Simulation summary

marcasite ferrous disulfide, under biaxial strain of +1% in the (001) plane; LDA (remark: without LO-TO splitting); highest optical phonon frequency at Γ: 481 1/cm [experiment: unstrained FeS2 (Pnnm): highest zone-centre phonon = 455 cm⁻¹ (Raman scattering)]
HfCo2 (No. 227); r²SCAN (remark: without LO-TO splitting); highest optical phonon frequency at Γ: 324 1/cm
HgNO3 (R3m); MACE-MPA-0 (machine-learned potential) (remark: doubtful: it relaxed to a cell whose proportions differ from the given one's by over 8%; without LO-TO splitting); highest optical phonon frequency at Γ: 1267 1/cm
InGaO3 II, under an applied pressure of 3 GPa; GGA-PBEsol (remark: without LO-TO splitting); highest optical phonon frequency at Γ: 665 1/cm
ZrTi2NbSi8 (No. 25); MACE-MPA-0 (machine-learned potential) (remark: without LO-TO splitting); highest optical phonon frequency at Γ: 406 1/cm
ordered Ge0.75Si0.25 (No. 12), under biaxial strain of +1.6% in the (100) plane; GGA-PBEsol (remark: without LO-TO splitting); highest optical phonon frequency at Γ: 430 1/cm
Si5CGe4 (No. 44), under biaxial strain of +1.5% in the (001) plane; GFN1-xTB (tight binding) (remark: without LO-TO splitting); highest optical phonon frequency at Γ: 599 1/cm
Pb2NI (No. 166); LDA (remark: without LO-TO splitting); highest optical phonon frequency at Γ: 291 1/cm